{"compound": "FeSb₂O₄", "space_group": "P4₂/mbc", "method": "r²SCAN+U", "band gap pressure coefficient [meV/GPa]": -94.6, "calculated change in band gap per unit volumetric strain [eV]": 5.11, "calculated derivative of the smallest direct gap with respect to ln V [eV]": 5.11, "d ln M/d ln V": 0.05, "bulk modulus B [GPa]": 54.1, "experimental value": "bulk modulus 49 GPa (298 K, high-pressure X-ray powder diffraction)"}
{"compound": "Li₅OsO₆", "space_group": "C2/m", "method": "r²SCAN", "band gap pressure coefficient [meV/GPa]": -6.3, "calculated change in band gap per unit volumetric strain [eV]": 0.59, "calculated derivative of the smallest direct gap with respect to ln V [eV]": 1.00, "d ln M/d ln V": 0.39, "bulk modulus B [GPa]": 93.9}
{"compound": "SrGeTeO₆", "space_group": "P-31c", "method": "r²SCAN", "band gap pressure coefficient [meV/GPa]": 52.4, "calculated change in band gap per unit volumetric strain [eV]": -5.37, "calculated derivative of the smallest direct gap with respect to ln V [eV]": -5.57, "bulk modulus B [GPa]": 102}
{"compound": "La₂CuFeO₆", "space_group": "R-3", "method": "r²SCAN+U", "band gap pressure coefficient [meV/GPa]": 1.6, "calculated change in band gap per unit volumetric strain [eV]": -0.29, "calculated derivative of the smallest direct gap with respect to ln V [eV]": -0.98, "d ln M/d ln V": 0.20, "bulk modulus B [GPa]": 177}
{"compound": "hexagonal elpasolite Cs₂NaCrF₆", "method": "r²SCAN+U", "band gap pressure coefficient [meV/GPa]": 47.7, "calculated change in band gap per unit volumetric strain [eV]": -1.88, "calculated derivative of the smallest direct gap with respect to ln V [eV]": -1.91, "d ln M/d ln V": 0.02, "bulk modulus B [GPa]": 39.5}
{"compound": "TmMnO₃", "space_group": "P6₃cm", "method": "r²SCAN+U", "remark": "4f levels left out; 4f moments left out", "band gap pressure coefficient [meV/GPa]": 10.1, "calculated change in band gap per unit volumetric strain [eV]": -1.76, "calculated derivative of the smallest direct gap with respect to ln V [eV]": -1.76, "d ln M/d ln V": 0.30, "bulk modulus B [GPa]": 174}
{"compound": "SrRuO4F", "space_group": "C2/m", "method": "r²SCAN", "band gap pressure coefficient [meV/GPa]": 20.3, "calculated change in band gap per unit volumetric strain [eV]": -0.70, "calculated derivative of the smallest direct gap with respect to ln V [eV]": -1.05, "d ln M/d ln V": 0.00, "bulk modulus B [GPa]": 34.6}
{"compound": "Pb₄La₂O₇", "space_group": "P-1", "method": "r²SCAN+rVV10", "band gap pressure coefficient [meV/GPa]": -137, "calculated change in band gap per unit volumetric strain [eV]": 4.15, "calculated derivative of the smallest direct gap with respect to ln V [eV]": 3.06, "bulk modulus B [GPa]": 30.2}
{"compound": "C₁₂H₂₂O₄Pb", "space_group": "P-1", "method": "r²SCAN+rVV10", "band gap pressure coefficient [meV/GPa]": 57.8, "calculated change in band gap per unit volumetric strain [eV]": -0.76, "calculated derivative of the smallest direct gap with respect to ln V [eV]": 0.33, "bulk modulus B [GPa]": 13.1}
{"compound": "Ca₂RhSbO₆", "space_group": "P2₁/c", "method": "r²SCAN", "band gap pressure coefficient [meV/GPa]": 20.1, "calculated change in band gap per unit volumetric strain [eV]": -3.49, "calculated derivative of the smallest direct gap with respect to ln V [eV]": -3.44, "bulk modulus B [GPa]": 174}
{"compound": "SrRuVO₆", "space_group": "P3", "method": "r²SCAN", "band gap pressure coefficient [meV/GPa]": -3.9, "calculated change in band gap per unit volumetric strain [eV]": 0.37, "calculated derivative of the smallest direct gap with respect to ln V [eV]": 0.41, "d ln M/d ln V": 0.13, "bulk modulus B [GPa]": 94.2}
{"compound": "C11H12ClFN2O2", "space_group": "P-1", "method": "r²SCAN+rVV10", "band gap pressure coefficient [meV/GPa]": -44.3, "calculated change in band gap per unit volumetric strain [eV]": 0.54, "calculated derivative of the smallest direct gap with respect to ln V [eV]": 0.40, "bulk modulus B [GPa]": 12.2}
{"compound": "NiPt(NH₃)₄(C₂O₄)₂·4H₂O", "space_group": "I222", "method": "r²SCAN+U+rVV10", "band gap pressure coefficient [meV/GPa]": -159, "calculated change in band gap per unit volumetric strain [eV]": 5.33, "calculated derivative of the smallest direct gap with respect to ln V [eV]": 5.35, "bulk modulus B [GPa]": 33.5}
{"compound": "Cd(H₂PO₄)₂·2H₂O", "space_group": "P2₁/c", "method": "r²SCAN+rVV10", "band gap pressure coefficient [meV/GPa]": 84.2, "calculated change in band gap per unit volumetric strain [eV]": -3.07, "calculated derivative of the smallest direct gap with respect to ln V [eV]": -3.07, "bulk modulus B [GPa]": 36.4}
{"compound": "SrS4O13", "space_group": "C2/c", "method": "r²SCAN", "band gap pressure coefficient [meV/GPa]": 56.8, "calculated change in band gap per unit volumetric strain [eV]": -1.40, "calculated derivative of the smallest direct gap with respect to ln V [eV]": -1.40, "bulk modulus B [GPa]": 24.6}
{"compound": "Bi₃O₄Cl", "space_group": "C2/c", "method": "r²SCAN", "band gap pressure coefficient [meV/GPa]": -53.7, "calculated change in band gap per unit volumetric strain [eV]": 2.12, "calculated derivative of the smallest direct gap with respect to ln V [eV]": 1.76, "bulk modulus B [GPa]": 39.4}